Computed values

[r2SCAN] hexagonal Zn3La4Si5 in P-6m2, Hg atom occupying a Zn lattice site (Hg(Zn)) (site 2 of 2), substituted fraction x = 1/9: lattice constant a = 4.210 Å, lattice constant c = 17.56 Å, mean distance from the doped site to its 3 nearest neighbours = 2.534 Å, change in volume per atom = 0.939 %
[r²SCAN+D3(BJ)] monoclinic Ta2HfSe6 in C2/m: lattice constant a = 13.91 Å, lattice constant b = 3.561 Å, lattice constant c = 8.803 Å, density = 8.161 g/cm³, mean distance to the nearest neighbour = 2.601 Å, β of the conventional cell = 108.8 °
[r2SCAN] orthorhombic ZnGeN2, W atom occupying a Ge lattice site (W(Ge)), substituted fraction x = 1/8: lattice constant a = 5.503 Å, lattice constant b = 6.446 Å, lattice constant c = 5.215 Å, mean distance from the doped site to its 4 nearest neighbours = 1.975 Å, change in volume per atom = 1.908 %
[r2SCAN] trigonal Al2Ga3Y in P-3m1: lattice constant a = 4.520 Å, lattice constant c = 6.261 Å
[PBEsol] CeOBiS2 in P4/nmm: lattice constant a = 3.957 Å, lattice constant c = 13.38 Å, density = 6.803 g/cm³, mean distance to the nearest neighbour = 2.532 Å, shortest distance between two atoms = 2.331 Å [expt.: a = 4.019, c = 13.573 Å (single crystal, 293 K, single-crystal X-ray diffraction)]
[r2SCAN] monoclinic K3SiTe3 in C2/m, Sb atom occupying a Si lattice site (Sb(Si)), substituted fraction x = 1/4: lattice constant a = 9.758 Å, lattice constant b = 13.88 Å, lattice constant c = 9.003 Å, mean distance from the doped site to its 4 nearest neighbours = 2.818 Å, change in volume per atom = 2.559 %
[r2SCAN] cubic V4Mn3CaO12 in Im-3: lattice constant a = 7.374 Å [expt.: a = 7.408 Å (powder, X-ray diffraction)]
[r2SCAN] tetragonal V2Sc2GeSi in P4mm, As atom occupying a Ge lattice site (As(Ge)), substituted fraction x = 1/4: lattice constant a = 3.733 Å, lattice constant c = 7.205 Å, mean distance from the doped site to its 9 nearest neighbours = 2.701 Å, change in volume per atom = -0.334 %
[HSE06] rhombohedral perovskite AlBiO3, Li atom occupying an Al lattice site (Li(Al)), substituted fraction x = 1/8: lattice constant a = 5.379 Å, lattice constant c = 13.49 Å, mean distance from the doped site to its 6 nearest neighbours = 2.142 Å, change in volume per atom = 1.312 %
[HSE06] Ti3SiO8 in Pm: lattice constant a = 5.767 Å, lattice constant b = 3.681 Å, lattice constant c = 8.652 Å
[HSE06] monoclinic ZnAg2SiO4 in Pc, Cd atom occupying a Zn lattice site (Cd(Zn)), substituted fraction x = 1/4: lattice constant a = 5.516 Å, lattice constant b = 5.606 Å, lattice constant c = 8.850 Å, mean distance from the doped site to its 4 nearest neighbours = 2.154 Å, change in volume per atom = 2.214 %
[PBEsol] PdPt2Ca4, thin film exposing the (0001) face, thickness ≈ 8 Å, indices referred to the ordered cell: lattice constant a = 4.873 Å, mean distance to the nearest neighbour = 2.946 Å, height between the outermost atoms = 5.993 Å
[r2SCAN] trigonal Al3Cu2 in P-3m1, Ir atom occupying a Cu lattice site (Ir(Cu)), substituted fraction x = 1/12: lattice constant a = 4.128 Å, lattice constant c = 4.967 Å, mean distance from the doped site to its 11 nearest neighbours = 2.612 Å, change in volume per atom = 0.757 %
[r2SCAN] D019 Co3Mo, Al atom occupying a Mo lattice site (Al(Mo)), dopant: Al, 16.7%: lattice constant a = 5.050 Å, lattice constant c = 4.061 Å, mean distance from the doped site to its 12 nearest neighbours = 2.527 Å, change in volume per atom = -1.136 %
[r²SCAN+rVV10] AgRhF4 in Cmmm, Pd substituting for Rh, 12.5% Pd: lattice constant a = 7.400 Å, lattice constant b = 7.445 Å, lattice constant c = 3.135 Å, mean distance from the doped site to its 6 nearest neighbours = 2.080 Å, change in volume per atom = 0.028 %
[r2SCAN] monoclinic Cd3PbS4 in Pm: lattice constant a = 7.132 Å, lattice constant b = 4.178 Å, lattice constant c = 7.338 Å